Computed values

Within PBE+U, Li2HgFeF7 (Imma) is found to have a net magnetic moment μ of 0.00 μ_B/atom.

Within DFT-PBE, CuZnS2 (Pmc2_1) is found to have a density of states within about 0.2 eV of the Fermi energy of 0.670 states/eV per atom.

Within DFT-PBE, ordered InSe0.5S0.5 (Pmn2_1) is found to have a theoretical band gap of 1.21 eV.

ordered Mg0.25Cd0.25Zn0.5O (C2) (ordered Amm2 structure) was studied in PBE0, where its theoretical band gap equals 2.99 eV.

Within AM05, CuScO2 (P4/mmm) is found to have an atomic volume of 10.3 Å³ per atom. When CuScO2 (P63/mmc) is measured, the volume is 12.79 Å³/atom (250 K, diffraction).

Pb2CGe (R3m) (+1.8% shear strain between [0001] and [1-100]) was studied in PET-OMAD-S (machine-learned potential), where its strain energy E_s equals 0.606 meV/atom and its tangential stress equals 0.391 GPa.

InBAs2 (P-4m2) (+1.5% equibiaxial strain in (001)) was studied in DFT-PBE, where its unit-cell parameter a equals 3.840 Å, its lattice constant c equals 5.769 Å, its calculated density equals 5.376 g/cm^3, its mean NN distance equals 2.318 Å, its min. In–1NN distance equals 2.612 Å and its maximum first-shell bond length around indium equals 2.612 Å.

GaInAsN (R3m) was studied in PET-OMAD-S (machine-learned potential), where its atomic volume equals 18.7 Å³ per atom.

Within DFT-PBEsol, Sr2TiPbO6 (I4/m) is found to have an atomic volume of 13.4 Å³ per atom.

Pb2SbPO6 (Pmm2) was studied in DFT-PBE, where its conduction-band effective mass equals 0.33 m₀.

Ti2Fe4SnC (P4/mmm) was studied in DFT (LDA), where its unit-cell parameter a equals 3.937 Å, its lattice constant c equals 5.735 Å, its calculated density equals 8.405 g/cm^3, its mean NN distance equals 2.394 Å, its min. Fe–1NN distance equals 2.351 Å and its maximum first-shell bond length around iron equals 2.784 Å.

Within DFT-PBEsol, CdTiNSb (P3m1) is found to have a theoretical band gap of 0.40 eV.

Within PET-OMat-S (machine-learned potential), SrFePt (Imma) (-2.4% uniaxial strain along [100]) is found to have an atomic volume of 19.4 Å³ per atom.

Within DFT-r2SCAN, Pb2CuZnO4 (P4/mmm) is found to have a formation enthalpy of -0.97 eV atom⁻¹.

ZrO2 (Pca2_1) (-1% equibiaxial strain in (001)) was studied in DFT-PBEsol, where its atomic volume equals 11.1 Å³ per atom. In experiments on unstrained ZrO2 (Pca21), the volume is 11.28 Å³/atom (diffraction).

Within MACE-MPA-0 (machine-learned potential), ordered Mg2Sn0.5Si0.5O4 (F-43m) (remark: without LO-TO splitting) is found to have an ω_max(Γ) of 755 cm-1.